Simulation summary

We ran r²SCAN on kesterite-type Cu2ZnGeS4 and found that its magnetic moment per atom is 0.00 μ_B/atom.

When the (10-10) surface of hexagonal Ni7B3 (nickel boride) (P63mc) is calculated with learned potential, on a structure that it relaxed and DFT didn't, the MLIP adsorption energy of H (MLIP-relaxed structure, no DFT relaxation) is -0.39 eV.

When the (01-11) surface of trigonal Sc2N (scandium nitride) (P-3m1) is calculated with r²SCAN, the surface energy σ is 1.35 J m-2.

When orthorhombic intermetallic SrMg5Pt2 (Immm) is calculated with r2SCAN+rVV10, the B_0 is 53 GPa.

When orthorhombic intermetallic La11Ni4Ag9 (Cmmm) is calculated with r2SCAN+rVV10, the B_0 is 57 GPa.

When the (10-1) surface of monoclinic Tl2Te3 (thallium telluride) (C2/c) is calculated with r2SCAN+rVV10, the surface energy σ is 0.30 J m-2.

We ran r2SCAN+rVV10 on tetragonal LiIn5Te8 (lithium indium telluride) (P-42m) and found that its volume per atom is 34.9 Å3/atom.

We ran r2SCAN+rVV10 on BaAg2BiSb (P4/nmm) and found that its formation energy is -0.56 eV atom⁻¹.

We ran RPBE on the (001) surface of ThNi2In (Pmma) and found that its RPBE-calculated hydrogen adsorption energy ΔE_H* is -0.31 eV, its RPBE-calculated adsorption energy E_ads for OH is -1.27 eV and its difference in adsorption energy (H minus OH) calculated with the RPBE functional is 0.97 eV.

We ran r²SCAN on the (131) surface of orthorhombic CeCu2Si (cerium copper silicide) (Cmcm) (remark: on (131), C next to Ce and Cu, O to Ce) and found that its r2SCAN activation energy for dissociation of adsorbed CO2 is 0.62 eV and its r2SCAN TS energy for CO2 dissociation relative to the gas-phase molecule and clean surface is -1.40 eV.

When the (001) surface of tetragonal intermetallic ScIrAl5 (P4/mmm) is calculated with the study of adsorption in HSE06 (starting from r2SCAN's structures), the chlorine adsorption energy calculated with the HSE06 hybrid functional is -2.35 eV.

We ran the study of a defect (r2SCAN+rVV10, against HSE06's band edges) on interstitial Fe in Sc2TeS2 (Immm) and found that its E_form (mid-gap Fermi level, growth conditions favoring the defect) is 0.52 eV and its interstitial E_f at E_F = E_g/2 (elemental chemical potential) is 0.52 eV.

We ran HSE06+D3 on B3 BeTe and found that its magnetic moment per atom is 0.00 μ_B/atom.

When Li(i) in cubic Ca4Ta6O19 (calcium tantalum oxide) (I23) is calculated with the study of a defect (r2SCAN, against HSE06's band edges), the E_form (mid-gap Fermi level, growth conditions favoring the defect) is -1.48 eV and the interstitial E_f at E_F = E_g/2 (elemental chemical potential) is -2.73 eV.

When the (010) surface of orthorhombic HfTa2C3 (hafnium tantalum carbide) (Immm) is calculated with BEEF-vdW, on RPBE's structures, the adsorption energy ΔE_ads of CO calculated with the BEEF-vdW functional is -0.73 eV.

When tetragonal ordered MgSe0.2S0.8 (I4/mmm) is calculated with a calculation of effective masses (r2SCAN on HSE06's structure, without spin-orbit coupling), the energy separation between the CBM and the opposite-spin conduction band edge is 0.00 eV, the vertical energy gap from the conduction band edge to the next band up is 0.59 eV, the minimum splitting between the top two valence bands near the VBM is 0.00 eV, the minimum eigenvalue of the hole effective-mass tensor is 0.95 mₑ, the hole effective mass in the heaviest direction is 1.26 mₑ and the energy separation between the VBM and the opposite-spin valence band edge is 0.00 eV.

We ran an estimate of Ce³⁺'s light (PBEsol ΔSCF and a learned potential's force constants) on orthorhombic BaLaGaO4 (barium lanthanum gallium oxide) (P212121) and found that its estimated Stokes shift for trivalent cerium is 0.29 eV and its predicted full width at half maximum of each of the two Ce³⁺ emission sub-bands at 300 K is 222 meV.

When monoclinic ordered TlHf0.125Ti0.875WO5F (Cm) is calculated with r2SCANh, the magnetic moment per atom is 0.00 μ_B/atom.

We ran r²SCAN on the (111) surface of popovite (Cu5O2(AsO4)2) and found that its surface energy σ is 0.57 J m-2.

When the (100) surface of orthorhombic intermetallic ZrAu3 (Pmmn) is calculated with r²SCAN, the vacuum work function is 4.65 eV.

When the (011) surface of MnP-type NiSi is calculated with r²SCAN (remark: on (011), next to Si), the r2SCAN activation energy for dissociation of adsorbed NH3 is 0.77 eV, the r2SCAN dissociative adsorption energy of NH3 (adjacent fragments) is -1.69 eV and the r2SCAN TS energy for NH3 dissociation relative to the gas-phase molecule and clean surface is -0.152 eV.

When monoclinic Sc3Bi2Te (scandium bismuth telluride) (C2/m) is calculated with r²SCAN, the rigidity modulus is 38 GPa and the E is 96 GPa.

We ran r²SCAN on tetragonal La2MgSb2 (lanthanum magnesium antimonide) (I4/mmm) and found that its volumetric mass density is 5.79 g/cm^3, its energy relative to competing phases is 59 meV/atom, its cohesive energy E_c is 4.10 eV atom⁻¹ and its density of states at the Fermi energy is 0.44 per eV per atom.

We ran r²SCAN on PdV47N24 (Cm) and found that its formation energy is -1.05 eV atom⁻¹.

We ran r²SCAN on hexagonal intermetallic Ti3Rh2Cd3 (P-62m) (remark: the magnetic order is undecided) and found that its max. atomic moment is 0.22 μ_B, its saturation magnetization is 0.00 T, its magnitude of the spin polarisation of the Fermi-level density of states is 0.00 % and its ferromagnetic stabilization energy relative to the lowest competing magnetic order is -3 meV per magnetic atom.

When rhombohedral Bi2MgTe4 (bismuth magnesium telluride) (R-3m) is calculated with r2SCAN+rVV10, the energy cost of the most favourable interchange of two atoms of different species is 0.23 eV.

We ran r²SCAN on the (0001) surface of trigonal Hf4Al2CN (P-3m1) and found that its surface energy σ is 2.20 J m-2.

We ran LDA on the (0001) surface of hexagonal Mg2IrSi (magnesium iridium silicide) (P63/mmc) and found that its surface energy σ is 0.99 J m-2.

We ran r2SCAN+U on the (01-12) surface of FePdF6 (R-3) and found that its ionization potential (IP) is 8.19 eV.

When monoclinic Ni2CuB (nickel copper boride) (C2/m) is calculated with r²SCAN, the volumetric mass density is 8.38 g/cm^3, the energy relative to competing phases is 44 meV/atom, the cohesive energy E_c is 5.00 eV atom⁻¹ and the density of states at the Fermi energy is 0.40 per eV per atom.

We ran r2SCAN+D4 on monoclinic As2Se3 (P21/c) and found that its surface selenium vacancy formation energy is 0.85 eV.

We ran r²SCAN on the (100) surface of Sc6Rh2In (Immm) and found that its surface energy σ is 1.20 J m-2.